Computed values

1. TiRhCu2 (space group I4/mmm), neutral Ti vacancy: r2SCAN with the RPA's correction formation energy of a neutral Ti vacancy including the random phase approximation correction 2.34 eV
2. Ba2OI2 (space group Ibam): HSE06 hybrid DFT computed E_g (direct) 4.44 eV, computed band gap with SOC 3.94 eV, mass density 4.93 g/cm^3, ΔE vs. competing phases -37 meV per atom
3. Mn2As3O6Cl (space group P2/c): r2SCAN+U+rVV10 total magnetic moment per atom 0.0 μB/atom
4. Ag2TaNbO6 (space group P4/mmm): HSE06 hybrid DFT computed E_g (direct) 3.07 eV, computed band gap with SOC 2.80 eV, mass density 7.86 g/cm^3, ΔE vs. competing phases 41 meV per atom
5. InGa4Sb5 (space group R3m), start: HSE06: GW (G₀W₀@HSE06) computed energy gap 0.5 eV
6. Ti5N4(10-12) slab (space group P-3m1): r2SCAN meta-GGA surface energy γ 2.0 J/m^2
7. IrMnO4 (space group Cmmm): r2SCAN meta-GGA Wulff-averaged surface energy 1.506 J/m^2, proportion of the equilibrium particle surface occupied by the dominant facet type 38 %, flatness of the minimum-surface-energy crystal shape 1.5, elongation of the equilibrium crystal shape 1.09, equilibrium morphology sphericity 0.89, formation energy of a 5-nanometer particle -1.316 eV atom⁻¹
8. Hf15LaN8 (space group Imm2), dilute La dopant: r2SCAN meta-GGA solution energy E_sol of the solute 2.59 eV, dopant ΔH_sol at saturation 2.59 eV, volume change per dopant atom 11.8 Å³, E_b (solute–vacancy) 0.33 eV
9. TbSrF5 (space group P21/c): r2SCAN meta-GGA (remark: 4f moments left out) total magnetic moment per atom 0.0 μB/atom
10. pyrochlore Mo2Gd2O7: r2SCANh (remark: the magnetic order is undecided) total magnetic moment per atom 1.6 μB/atom [experiment: saturation moment per atom 1.436 μB (cubic pyrochlore, powder, 2.5 K, magnetisation)]
11. La4Ca3O9 (space group Cc): HSE06 hybrid DFT computed energy gap 5.4 eV
12. GaCoEr (space group Pnma): r2SCAN meta-GGA (remark: 4f moments left out) maximum on-site magnetic moment 1.38 Bohr magnetons, spontaneous magnetization 0.00 T, absolute spin polarisation at the Fermi level 0.00 %, E(lowest non-FM order) − E(FM) -87 meV per magnetic atom